Computed values

Calculations on PdNiSn2 (Pmn21, #31) (on the lattice of PdNiGe2) with DFT (LDA) yield a mean nearest-neighbor separation of 2.414 Å and a Sn-site bond length averaged over the 8 nearest neighbours of 2.579 Å.

With DFT-PBE, we obtain for α-Al2O3 (R-3c) a lowest zone-centre optic mode frequency (negative when imaginary) of 286.7 cm⁻¹, a relative permittivity εr (electronic contribution, averaged over directions) of 3.261, a n_avg (long-wavelength limit, mean over directions) of 1.806 and a birefringence (ne − no) of -0.009. As measured, Al2O3 (R-3c) has an electronic permittivity of 3.1 (single crystal, 300 K), a refractive index of 1.768 (corundum, at 589.3 nm, birefringent) and a size of the birefringence of 0.008 (sapphire, single crystal, at 1053 nm).

With DFT-PBEsol, we obtain for NaAu2 (Fd-3m) (-1.5% biaxial strain in the (001) plane) a calculated electronic band gap of 0.0 eV.

With rev-vdW-DF2, we obtain for Sn2OF2 (C2/m, #12) (-0.5% biaxial strain in the (001) plane) (remark: doubtful: the k-points may have missed a band edge, or a crossing of bands) a mh* (harmonic average over directions) of 0.841 mₑ.

With PET-OMAD-S (machine-learned potential), we obtain for ordered Sn0.25Ge0.375Si0.375 (P3m1, #156) (at 2 GPa) a lowest zone-centre optic mode frequency (negative when imaginary) of 22.13 cm⁻¹.

With PBE+D3, we obtain for aluminium oxychloride (AlOCl) (Pmmn, #59) (+2% uniaxial strain along [100]) a mean atomic volume of 15 A^3/atom. Measurements on unstrained AlOCl (Pmmn) find a volume of 16.71 Å³/atom (diffraction).

With PET-OMAD-S (machine-learned potential), we obtain for an ultrathin sheet of MoSeTe (+1.5% uniaxial strain along a shortest lattice vector) a lowest zone-centre optic mode frequency (negative when imaginary) of 134.7 cm⁻¹.

With DFT-PBE, we obtain for V4Co3Ni5Sn4 (P-43m, #215) a total magnetic moment per atom of 0.0 μB/atom.